Benchmark for Na3Li3Al2F12 garnet

Density. Calculations give 2.88 g/cm³ with r2SCAN+rVV10, 2.83 g/cm³ with r2SCAN and 2.75 g/cm³ with PBE0. Measurements give 2.78 g/cm³ (cryolithionite), 2.77 g/cm³ (cryolithionite, garnet type, suspension) and 2.8 g/cm³.

Volume. Calculations give 10.92 Å³/atom with r2SCAN, 10.72 Å³/atom with r2SCAN+rVV10 and 11.21 Å³/atom with PBE0. Experiment gives 11.13 Å³/atom (diffraction).